Simulation summary

formula	symmetry	system	observed	functional	remark	result
CuAl	No. 221	-	-	DFT-r2SCAN	-	density of electronic states g(E) within roughly 0.4 eV on either side of the Fermi level 0.290 states/eV per atom
Sb2STe2	No. 12	(0 1 0) surface plane, 6.2 Å film	-	DFT-PBE	-	surface energy 0.30 J m⁻²
BaSrBi	No. 44	-	-	DFT-PBEsol	-	a-axis length 5.131 Å; lattice parameter b 5.180 Å; cell length c 18.39 Å; crystallographic density D_x 5.896 g/cm^3; mean nearest-neighbor separation 3.478 Å; shortest interatomic distance 3.438 Å
TiNiSi2	No. 31	(1 0 0) surface plane, 5.7 Å film	-	r2SCAN+rVV10	-	E_vac − E_F 4.53 eV
cubic perovskite BaMoO3	No. 221	neutral Ba vacancy, 35-atom cell	-	DFT (LDA)	-	density of electronic states g(E) within roughly 0.4 eV on either side of the Fermi level 0.363 states/eV per atom
TlGaSeTe	No. 164	-	-	PBE+D3(BJ)	-	cell volume per atom 29.8 Å³/atom
tausonite (SrTiO3)	-	Zr dopant on a Ti site, 1 in 7	-	DFT-r2SCAN	-	substitution energy E_sub -0.33 eV
Si7C3Ge4	No. 160	neutral C vacancy (site 2 of 3), 42-atom cell	-	GFN1-xTB (tight binding)	-	density of electronic states g(E) within roughly 0.4 eV on either side of the Fermi level 0.310 states/eV per atom
Hf6ZrInN8	Fm-3m	-	-	DFT-PBEsol	-	density of electronic states g(E) within roughly 0.4 eV on either side of the Fermi level 0.300 states/eV per atom; enthalpy of mixing ΔH_mix from the Pm-3m end members Hf3ZrN4 and Hf3InN4 25.81 meV per atom
In4GaAs5	No. 160	(11-20) surface plane, 4.2 Å film	In0.8Ga0.2As (alloy, zinc blende, F-43m): band gap 0.56 eV (film, 77 K, photoluminescence)	DFT-PBEsol	-	computed band gap E_g 1.50 eV
CuPt-ordered InGaSb2	-	(11-20) surface plane, 6.7 Å film	-	DFT-PBEsol	-	surface energy 0.49 J m⁻²
rock-salt TiN	Fm-3m	Sn substituting for Ti, 1 in 16	-	DFT-PBEsol	-	a-axis length 4.239 Å; mean dopant-site bond length (CN = 6) 2.144 Å; change in cell volume per atom 2.372 %
LiScF4	No. 12	-	-	DFT-PBE	-	crystallographic density D_x 3.080 g/cm^3; mean nearest-neighbor separation 2.124 Å; average distance d_avg from Li to the 8 nearest atoms 2.328 Å
CoPtNi6Si8	No. 6	-	-	GFN1-xTB (tight binding)	doubtful: it relaxed to a cell whose proportions differ from the given one's by over 8%	isotropic shear modulus μ (Hill approximation) 35.60 GPa; modulus of elasticity (Hill average) 96.17 GPa; highest zone-center phonon frequency of the computed cell 346.6 1/cm; Poisson's ratio (Hill) 0.351; speed of sound (longitudinal, polycrystalline) 5.000 km s⁻¹; aggregate shear-wave velocity V_S 2.397 km s⁻¹
SiO2	Pna21	-	SiO2 (P3221): volume 12.54 Å³/atom (diffraction)	non-SCC DFTB (tight binding)	-	cell volume per atom 13.9 Å³/atom
1T-VTe2	-	2D slab, 4 layers	-	PBE+D3(BJ)	-	computed band gap E_g 0.00 eV
MoSSe	Cm	sheet, 2 layers	-	r2SCAN+D3(BJ)	-	mean nearest-neighbor separation 2.440 Å; out-of-plane distance between the outermost atoms 9.747 Å; mean interlayer distance 6.396 Å
SiGe	Ama2	(010) surface, 11.1 Å film, hydrogen-capped	-	DFT-PBE	-	conduction band minimum below the vacuum level 3.67 eV
MgZn2O3	No. 156	Al dopant on a Zn site (site 2 of 4), 1 in 12	-	DFT-PBEsol	-	a-axis length 3.252 Å; cell length c 15.49 Å; mean dopant-site bond length (CN = 4) 1.807 Å; change in cell volume per atom 0.089 %
ScTiN2	P4/mmm	-	-	vdW-DF-cx	-	density of electronic states g(E) within roughly 0.4 eV on either side of the Fermi level 0.290 states/eV per atom
WMoO4	No. 187	neutral O vacancy (next to 3 Mo), 24-atom cell	-	HSE06@PBE	-	computed largest gap near E_F 0.693 eV; computed HOMO-LUMO energy gap ΔE_HL 0.693 eV
CdZn2SSe2	No. 8	(0 1 0) surface plane, 4.1 Å film	-	HSE06@PBE	-	valence band maximum below the vacuum level 6.60 eV
ScInGa2O6	P-3m1	-	-	SevenNet-l3i5 (machine-learned potential)	-	cell volume per atom 11.6 Å³/atom
Ca3PbF8	P4/mmm	neutral Ca vacancy (site 2 of 2), 24-atom cell, from the pure elements	-	DFT-r2SCAN	doubtful: it includes the strain energy of another functional's geometry	E_form 11.77 eV
Ni	No. 166	neutral Ni vacancy, under +1.6% of biaxial strain in the (111) plane, 27-atom cell, from the pure elements	Ni (fcc, Fm-3m): vacancy formation energy 1.78 eV	PET-OMat-S (machine-learned potential)	-	E_form 1.68 eV
In4ScAlAs5N	No. 156	-	-	PET-MAD-S 1.6 (machine-learned potential)	-	isotropic shear modulus μ (Hill approximation) 14.58 GPa; modulus of elasticity (Hill average) 40.72 GPa; elastic constant C11 93.95 GPa; elastic constant C12 47.86 GPa; elastic constant C13 45.75 GPa; elastic constant C33 126.2 GPa
pyrite-type IrO2	-	(1 1 0) surface plane, 3.4 Å film	-	DFT-PBE	-	density of electronic states g(E) within roughly 0.2 eV on either side of the Fermi level 0.321 states/eV per atom
delta-Pd2Al3	-	(0001) surface plane, 10.4 Å film	-	DFT-PBE	-	E_vac − E_F 4.02 eV
α-PbF2	No. 62	-	PbF2 (cubic, Fm-3m): band gap 5.0 eV	DFT-r2SCAN	-	computed lowest direct band-gap energy E_dir 5.047 eV
Fe	No. 225	(1 1 1) surface plane, 3.9 Å film	Fe (Im-3m): mean surface energy 2.17 J/m²	WC	doubtful: it includes the strain energy of another functional's geometry	surface energy 2.89 J m⁻²
2H-CuInO2	No. 194	(11-20) surface plane, 6.7 Å film	-	DFT-PBE	-	mean nearest-neighbor separation 1.911 Å; vertical distance between the film's topmost and bottommost nuclei 5.110 Å; shortest interatomic distance 1.831 Å
Ta2AsP	No. 187	(11-20) surface plane, 10.0 Å film	-	revPBE	-	density of electronic states g(E) within roughly 0.2 eV on either side of the Fermi level 0.530 states/eV per atom